DFT results

With DFT (LDA), we obtain for a Fe2Ni3(001) slab (Immm, #71) (6.3 Å film) a computed band gap of 0.00 eV.
With vdW-DF2, we obtain for the (10-10) surface of TiFeS2 (P-3m1) (8.7 Å film) (remark: doubtful) a computed band gap of 0.00 eV.
With GW (G₀W₀@PBE), we obtain for Sc2GaAlO6 (R3) a computed band gap of 6.33 eV.
With DFT-PBEsol, we obtain for Ge5N8Sn (Pm, #6) a computed band gap of 1.53 eV.
Calculations on a CMoNTa(11-20) slab (P3m1, #156) (7.3 Å film) with DFT-PBE yield a computed band gap of 0.00 eV.
With DFT-PBE, we obtain for an O4TaY(010) slab (P21/c, #14) (9.9 Å film) a computed band gap of 3.81 eV. Experimentally, bulk O4TaY (phase not stated) has an optical gap of 5.0 eV (luminescence excitation spectrum).
With HSE06@PBE, we obtain for a zinc-blende InP(110) slab (F-43m, #216) (6.3 Å film) a computed band gap of 1.33 eV. Experimentally, bulk InP (F-43m) has a band gap of 1.35 eV (300 K).
Calculations on an AlBN2(010) slab (Cm, #8) (4.0 Å film) with HSE06@PBE yield a computed band gap of 2.53 eV.
With DFT-HSE06, we obtain for laurionite-type BrHOPb a computed band gap of 4.13 eV.
With DFT-r2SCAN, we obtain for a HfO4Zr(100) slab (Cmmm, #65) (13.7 Å film) a computed band gap of 4.15 eV.
With HSE06@PBE, we obtain for an Al2AsP(11-20) slab (R3m, #160) (3.9 Å film) a computed band gap of 2.86 eV.
With RPBE, we obtain for rutile O2Ti (P42/mnm, #136) a computed band gap of 1.94 eV. As measured, O2Ti (P42/mnm) has a band gap of 3.05 eV (rutile, approximate).
With PBE+D3(BJ), we obtain for a 2D sheet of Br3Ti (P-1, #2) (1 layer) a computed band gap of 0.00 eV.
With DFT-r2SCAN, we obtain for AsIn4P3 (P-43m, #215) a computed band gap of 0.77 eV.
With PBE+SOC, we obtain for Sn3Si5GeC9 (P31m) a computed band gap of 0.80 eV.
Calculations on Al2O5P (P-1, #2) with HSE06@PBE yield a computed band gap of 4.79 eV.
Calculations on a 3C-Ag(001) slab (12.2 Å film) with vdW-DF yield a computed band gap of 0.00 eV. Measurements on bulk Ag (Fm-3m) find a band gap of 0 eV (a metal, no gap).
Calculations on Na2NbO6Ta (Fm-3m, #225) with revTPSS yield a computed band gap of 1.98 eV.
With DFT-PBEsol, we obtain for the (010) surface of Hg4S2SeTe (Cm) (8.6 Å film) a computed band gap of 0.67 eV.
With DFT-PBE, we obtain for WMo3SSe7 (Cm) a computed band gap of 0.90 eV.
With HSE06@PBE, we obtain for a 2D sheet of CdCl2 (R-3m, #166) (1 layer) a computed band gap of 5.26 eV. Experiment gives bulk CdCl2 (R-3m) a band gap of 6.4 eV (single crystal, near-normal-incidence reflectance).
Calculations on the (11-20) surface of MgSiN2 (P3m1) (4.7 Å film) with DFT (LDA) yield a computed band gap of 1.49 eV. As measured, bulk MgSiN2 (Pna21) has a band gap of 5.6 eV (X-ray emission and absorption).
Calculations on an Ag2BaS2(11-20) slab (P-3m1, #164) (8.8 Å film) with HSE06@PBE yield a computed band gap of 2.08 eV.
With DFT-r2SCAN, we obtain for AlGaPSb (Cm, #8) a computed band gap of 0.80 eV.